Computed values

Formula; Symmetry; Case; Method; Remark; Result; measured
Sc2Cu2Sn; P4/mbm, No. 127; (100) slab, 3.5 Å thick layer; r2SCAN meta-GGA; -; "average nearest-neighbor distance 2.681 angstrom; vertical distance between the film's topmost and bottommost nuclei 2.047 angstrom; minimum interatomic distance 2.629 angstrom"; -
Ag4SiO4 (silver orthosilicate); P42/n, No. 86; (001) slab, 4.6 Å thick layer; HSE12s; -; ionization energy 6.70 eV; -
CdInSbSe; -; (11-20) slab, thickness ≈ 9 Å, indices referred to the ordered cell, P substituted for the outermost Sb; DFT-LDA; -; electron affinity (EA) 4.52 eV; -
CuIn2; I41/acd, No. 142; neutral missing In atom (v_In) (11-fold site), 24-atom host supercell; r2SCAN meta-GGA; -; N(E) within ~0.4 eV of EF 0.321 states/eV per atom; -
LuCo2Ge2; I4/mmm, No. 139; In at the Ge position (In_Ge), substituted fraction x = 1/10; DFT (PBEsol); -; N(E) within ~0.4 eV of EF 0.647 states/eV per atom; -
MoVS3Se; P3m1, No. 156; W at the vanadium position (W_V) (next to 6 S), substituted fraction x = 1/6; rVV10; -; "lattice parameter a 3.250 angstrom; length of lattice vector c 24.84 angstrom; ⟨dNN⟩ (dopant site, 6-fold coordination) 2.426 angstrom; ΔV/V (per-atom volumes) 0.041 %"; -
WRu12; Im-3, No. 204; -; PET-OMat-S (machine-learned potential); -; ΔHf 0.24 eV/atom; -
YRhAu2; I-4m2, No. 119; (100) slab, 8.3 Å thick layer; HSE06 hybrid DFT; -; electron affinity (EA) 3.64 eV; -
TiNb10; C2/m, No. 12; Ta at the Nb position (Ta_Nb) (site 1 of 5), substituted fraction x = 1/30; HSE06 hybrid DFT; -; N(E) within ~0.4 eV of EF 1.200 states/eV per atom; -
Cu3Sn; I4/mmm, No. 139; (100) slab, 5.7 Å thick layer; HSE06 hybrid DFT; -; calculated E_gap 0.00 eV; bulk Cu3Sn (Cmcm): band gap 0 eV (metallic, no gap)
CoPTe; P21/c, No. 14; (010) slab, 11.5 Å thick layer; r²SCAN+rVV10; doubtful: the gap is so narrow that the bands may be crossed or inverted; calculated E_gap 0.07 eV; -
Ti2MoGa2; P4/mbm, No. 127; (100) slab, 13.5 Å thick layer; HSE06 hybrid DFT; -; calculated E_gap 0.00 eV; -